Simulation summary

When tetragonal Pt8Zr (space group I4/mmm, tetragonal) is calculated with LDA (remark: doubtful: it includes the strain energy of another functional's geometry), the formation enthalpy is -0.51 eV atom⁻¹.

When cubic Li7O4Rb (space group P-43m, cubic) is calculated with r2SCAN+rVV10 (remark: doubtful: it includes the strain energy of another functional's geometry), the enthalpy of mixing ΔH_mix from the Fm-3m end members Li2O and Rb2O is 320.4 meV atom⁻¹.

When Zn4SSe3 (space group Cm) is calculated with evGW0@r2SCAN, the calculated lowest direct bandgap is 2.968 eV.

We ran MS2 on cubic RhScSe (space group F-43m, cubic) and found that its V/N is 18.4 Å^3/atom.

When trigonal N3Y2Zr (space group P-3m1, trigonal) is calculated with LDA, the near-Fermi-level density of states (DOS, window half-width ≈ 0.2 eV) is 0.187 states/eV per atom.

We ran r2SCAN on PbFCl-type LaSeF (space group P4/nmm) and found that its mh* (harmonic average over directions) is 0.501 m_0.

We ran SOGGA on KLiO (space group F-43m) (on the lattice of LiAgO) and found that its lowest optical-branch frequency at the BZ center (negative for an imaginary mode) is 271.2 cm⁻¹.

When rock-salt YN (space group Fm-3m) (+3% uniaxial strain along [001]) is calculated with QSGW, the calculated lowest direct bandgap is 1.860 eV. In experiments on unstrained YN (Fm-3m), the smallest direct gap is 1.45 eV (powder, optical absorption edge).

When Na2MgC2O6 (space group R-3) is calculated with PET-OMAD-S+D3(BJ) (machine-learned potential), the V/N is 10.2 Å^3/atom. In experiments on it, the volume is 10.54 Å³/atom (diffraction).

When tetragonal AlGa2Pd4Sc (space group P4/mmm, tetragonal) is calculated with HSE06 (remark: without LO-TO splitting), the highest phonon wavenumber at q = 0 (without LO–TO splitting) is 264 cm⁻¹.

We ran PBEsol on HfPt5Al (space group P4/mmm) and found that its second-order elastic constant C33 is 300.5 GPa, its second-order elastic constant C44 is 109.7 GPa, its isotropic Poisson ratio (VRH) is 0.304, its longitudinal sound speed in the polycrystalline material is 4.467 km s⁻¹, its polycrystalline transverse sound velocity is 2.371 km s⁻¹ and its θD^el is 313.7 K.

When Hf3Ga5 (space group Pmmm) is calculated with HSE12, the near-Fermi-level density of states (DOS, window half-width ≈ 0.2 eV) is 0.342 states/eV per atom.